Calculated properties

According to r²SCAN, AgIn5 in Cmmm (-1.6% biaxial strain in the (100) plane) has a cell volume per atom of 24 Å³ per atom. At the r2SCAN0 level, SO2 in Cc, #9 shows a calculated E_gap of 5.4 eV. According to EAM (force field), Ag2AuPt in R-3m, #166 has an isotropic shear modulus μ (Hill approximation) of 41.77 GPa, a Hill Young's modulus E_H of 115.0 GPa, a single-crystal elastic constant C11 of 260.2 GPa, a single-crystal elastic constant C12 of 148.8 GPa, a single-crystal elastic constant C13 of 107.4 GPa and a single-crystal elastic constant C33 of 189.8 GPa. According to r²SCAN, SnCuPd2 in Fm-3m, #225 (remark: without LO-TO splitting) has a highest-frequency Γ mode without LO–TO splitting of 178 cm^-1. At the HSE06 level, LuNbO4 in I41/amd shows a calculated minimum direct band gap of 5.758 eV and a median optical transition energy of 10.39 eV. According to EAM (force field), Au5Pd4 in I4/mmm, #139 has a compression modulus of 175 GPa. At the GGA-PBEsol level, CuAg3Se2 in R-3m, #166 shows a harmonic average of the effective mass of holes over crystal directions of 0.593 m_0 and an energy difference ΔE with respect to the R32 phase of 164.0 meV per atom. According to PET-OMAD-S (machine-learned potential), SrCsBr3 in P4/mbm, #127 has a cell volume per atom of 39 Å³ per atom. According to GGA-PBEsol, Sn3Pb3Cd2S8 in Pmm2, #25 has a cell volume per atom of 23 Å³ per atom. According to SevenNet-0 (machine-learned potential), SnZn2SiO6 in R3, #146 has a single-crystal elastic constant C44 of 86.67 GPa, a polycrystalline Poisson's ratio ν (Hill average) of 0.301, a longitudinal sound velocity v_l (polycrystalline) of 7.268 km s⁻¹, a speed of sound (shear waves, polycrystal) of 3.875 km s⁻¹ and a Debye temperature derived from elastic moduli of 594.4 K. According to PBEsol+D3(BJ), GaAlPAs in P3m1 has a cell volume per atom of 21 Å³ per atom. According to r²SCAN, Ir5Sc4Y in P4/mmm, #123 has a lattice constant a of 3.186 angstrom, a length of lattice vector c of 17.01 angstrom, a mass density of 11.82 g/cm3 and an average nearest-neighbor distance of 2.796 angstrom. According to rMS-RPBEl, ZnPt2Sc in P4/mmm, #123 has a ΔH_f of -1.0 eV atom⁻¹. According to MACE-MPA-0 (machine-learned potential), Ga3Ni4Mg in R-3m, #166 has a single-crystal elastic constant C44 of 34.34 GPa, a polycrystalline Poisson's ratio ν (Hill average) of 0.362, a longitudinal sound velocity v_l (polycrystalline) of 4.982 km s⁻¹, a speed of sound (shear waves, polycrystal) of 2.314 km s⁻¹ and a Debye temperature derived from elastic moduli of 332.3 K. According to HSE06, HgZn3STe3 in R3m has a calculated E_gap of 0.6 eV. At the r2SCAN+rVV10+SOC level, C22H12S4 in P-1 (remark: doubtful: the cell isn't fully relaxed) shows a cell volume per atom of 11 Å³ per atom. As measured, C22H12S4 (P-1) has a volume of 10.92 Å³/atom (93 K, diffraction). According to PBEsol+D3(BJ), RbCsTeSe in P3m1, #156 has a conduction-band effective mass of 0.35 m_0. At the r²SCAN level, In4Mn3PdY2 in P-4m2, #115 shows a calculated E_gap of 0.0 eV. At the PET-OMat-S (machine-learned potential) level, Sr3Mg2P4 in C2/m (+1% biaxial strain in the (100) plane) shows a cell volume per atom of 25 Å³ per atom. According to r2SCAN+rVV10, CaAu4Bi2 in R-3m has an electronic DOS in a window of about ±0.2 eV centered on the Fermi energy of 0.340 states/eV per atom. According to rSCAN, PbSnSi6C4Ge4 in Amm2, #38 has an electronic DOS in a window of about ±0.4 eV centered on the Fermi energy of 0.228 states/eV per atom. According to vdW-DF2, MnN2Se2 in P-3m1, #164 (-1.5% biaxial strain in the (0001) plane) has an electronic DOS in a window of about ±0.2 eV centered on the Fermi energy of 0.268 states/eV per atom, a spin polarization near the Fermi level of -49.77 % and a largest local spin magnetic moment μ_spin of 2.718 μB. According to GGA-PBEsol, Fe2NiPd in P4/nmm has a cell volume per atom of 12 Å³ per atom. According to HSE06, CrTiZr2S8 in P-3m1, #164 has an electronic DOS in a window of about ±0.4 eV centered on the Fermi energy of 0.118 states/eV per atom, a spin polarization near the Fermi level of 52.69 % and a largest local spin magnetic moment μ_spin of 3.054 μB. According to rVV10, C34H42N6NiS4 in P-1, #2 (remark: doubtful: the cell isn't fully relaxed) has a wavenumber of the lowest-lying optical phonon at the Brillouin zone centre (negative if imaginary) of 34.61 cm^-1. At the r²SCAN level, Bi2Cd4O in I4/mmm, #139 shows a cell volume per atom of 24 Å³ per atom. At the r²SCAN level, Cd3S2Se in P-4m2, #115 shows a harmonic average of the effective mass of holes over crystal directions of 0.349 m_0. At the GGA-PBEsol level, CaNbVO6 in P-1 (P-1 order with 67% unlike pairs) (remark: doubtful: it relaxed to a cell whose proportions differ from the given one's by over 8%) shows a median optical transition energy of 6.515 eV and a ΔE relative to the Cm configuration of -4.701 meV per atom. At the HISS level, Al2PdCaGe in I4mm, #107 shows a cell volume per atom of 19 Å³ per atom. According to optB88-vdW, Ni12AlP3 in P4/mmm (+1.6% biaxial strain in the (100) plane) has an electronic DOS in a window of about ±0.4 eV centered on the Fermi energy of 0.775 states/eV per atom. According to PBEsol+DMFT, CsCrAs2S7 in C2 (on the lattice of CsCrP2S7) has a calculated E_gap of 1.7 eV. According to LDA (VWN), CoPt4CrP in P4/mmm, #123 has a net magnetic moment μ of 0.3 Bohr magnetons per atom.